Computed values

With HSE, we obtain for AlNbO4 (Pm) a net moment of 0.00 μB per atom.
Calculations on SrCoAl4 (Cmcm) with r²SCAN yield a net moment of 0.00 μB per atom.
Calculations on ScIBr2 (C2/m) with r²SCAN+rVV10 yield a net moment of 0.00 μB per atom.
With GGA-PBEsol, we obtain for TiNb4In (Cmmm) a net moment of 0.00 μB per atom.
Calculations on perovskite praseodymium scandium oxide with r²SCAN (remark: 4f moments left out) yield a net moment of 0.00 μB per atom.
Calculations on ZrGe2 (Cmcm) with r²SCAN yield a net moment of 0.00 μB per atom.
With r²SCAN, we obtain for Ca7Al3N2 (Cmmm) a net moment of 0.00 μB per atom.
Calculations on Sc3TaO7 (Cmcm) with HSE yield a net moment of 0.00 μB per atom.
Calculations on VBO4 (I-4) with r²SCAN+U yield a net moment of 0.00 μB per atom.
Calculations on SrTi2Nb2O6 (P4/mmm) with HSE yield a net moment of 0.00 μB per atom.
With r²SCAN+rVV10, we obtain for AgIn3As2Se2 (Fmm2) a net moment of 0.00 μB per atom.
Calculations on CeGa2 (P6/mmm) with r²SCAN yield a net moment of 0.35 μB per atom. When CeGa2 (P6/mmm) is measured, the saturation moment per atom is 0.4667 μB.
With r²SCAN, we obtain for Mn2CoGe3 (Cmmm) a net moment of 0.00 μB per atom.
With r²SCAN, we obtain for Rb2CdGeSe4 (I-42m) a net moment of 0.00 μB per atom.
Calculations on NaCa2Ge3O8(OH) (P-1) with r²SCAN yield a net moment of 0.00 μB per atom.
With r²SCAN+U, we obtain for Li2WF6 (P-31m) (remark: the magnetic order is undecided) a net moment of 0.22 μB per atom.